Simulation summary

- HgZnSeTe [R3m], +2.4% biaxial strain in the (0001) plane: PBEsol+D3(BJ) (remark: without LO-TO splitting) highest optical phonon frequency at Γ 214 cm-1
- Ga3AlN4 [#8]: SevenNet-0 (machine-learned potential) atomic volume 11.4 Å³/atom
- Ba2LaCu3O7 [#47], +1% biaxial strain in the (001) plane: r2SCAN meta-GGA a 3.920 Å, b 3.965 Å, length of lattice vector c 11.66 Å, D_calc 6.560 g/cm^3, mean NN distance 2.119 Å, minimum distance from La to its nearest neighbors 2.506 Å; vs expt.: Ba2LaCu3O7 (La-123 structure, Pmmm): a = 3.923, c = 11.782 Å (X-ray diffraction, on the paper's own axes)
- InGa3Se3S [#156]: r²SCAN+rVV10 hole effective mass (harmonic mean over directions) 0.265 m_0
- Sc3InN4 [#221]: r2SCAN meta-GGA lowest zone-centre optic mode frequency (negative when imaginary) 165.9 cm-1
- Ti4PtPd3Si8 [Pm], +3.6% shear strain between [010] and [001]: DFT (PBE) density of electronic states g(E) within roughly 0.4 eV on either side of the Fermi level 0.489 states/eV per atom, energy relative to the unstrained structure 3.585 meV/atom, τ 2.127 GPa
- Nb5VN3 [Cm]: r²SCAN+rVV10 density of electronic states g(E) within roughly 0.2 eV on either side of the Fermi level 0.421 states/eV per atom
- SnSiO4 [#5], -0.75% uniaxial strain along [010]: MACE-MPA-0 (machine-learned potential) energy relative to the unstrained structure 0.130 meV/atom, tension-positive uniaxial stress -0.287 GPa
- SnGe4STe4 [#160], -1.5% biaxial strain in the (11-20) plane: rev-vdW-DF2 (remark: doubtful) hole effective mass (harmonic mean over directions) 0.096 m_0
- In2PAs [#31]: DFT (PBEsol) atomic volume 26.7 Å³/atom
- Sr2GeMnO6 [#164], at 4.5 GPa: DFT (PBEsol) (remark: not the ground state) hole effective mass (harmonic mean over directions) 2.654 m_0, maximum local spin moment 2.347 μ_B
- Pb2AsI [#38], at 2 GPa: rev-vdW-DF2 longest Pb–neighbour distance in the first coordination sphere 3.263 Å, (V − V0)/V0 -6.355 %
- Zn4SSe2Te [P3m1]: PW91 effective mass of electrons 0.11 m_0
- Ba2ZrTiO6 [#225], at 10 GPa: DFT (PBE) a 8.106 Å, D_calc 6.356 g/cm^3, mean NN distance 2.160 Å, minimum distance from Ti to its nearest neighbors 1.968 Å, longest Ti–neighbour distance in the first coordination sphere 1.968 Å, (V − V0)/V0 -5.501 %
- NaBaZrTaO6 [#216]: DFT-LDA effective mass of electrons 0.44 m_0
- Pb8S2Se3Te3 [Pmm2], +1% uniaxial strain along [001]: DFT-LDA (remark: doubtful: the k-points may have missed a band edge, or a crossing of bands) calculated minimum direct band gap 0.502 eV
- Ag2AlInTe4 [#82]: r2SCAN meta-GGA hole effective mass (harmonic mean over directions) 0.257 m_0
- HfZr3Si4 [#47]: DFT (PBEsol) atomic volume 17.4 Å³/atom
- hexagonal WSi2 [#181]: DFT (PBE) a 4.614 Å, length of lattice vector c 6.646 Å, D_calc 9.757 g/cm^3, mean NN distance 2.579 Å, minimum pair distance r_min around W sites 2.591 Å; vs expt.: a = 4.614, c = 6.414 Å (CrSi2 type, hexagonal, 300 K), density = 10.12 g/cm³ (CrSi2 type (C40), X-ray density)
- Mn2P2O7 [#14], +1.6% biaxial strain in the (001) plane: DFT-LDA (remark: not the ground state) longest Mn–neighbour distance in the first coordination sphere 2.268 Å, relative change in the (001) interplanar spacing -1.876 %
- orthorhombic V2O5 [#59], +3% biaxial strain in the (100) plane: DFT (PBE) effective mass of electrons 3.71 m_0
- Ga4PAs3 [#8]: SevenNet-l3i5 (machine-learned potential) (remark: without LO-TO splitting) highest optical phonon frequency at Γ 318 cm-1
- Pb7S6Se [#160]: SevenNet-l3i5 (machine-learned potential) atomic volume 36.6 Å³/atom
- BaMnSb2 [#139]: PET-OMat-S (machine-learned potential) atomic volume 30.5 Å³/atom; vs expt.: volume = 31.22 Å³/atom (diffraction)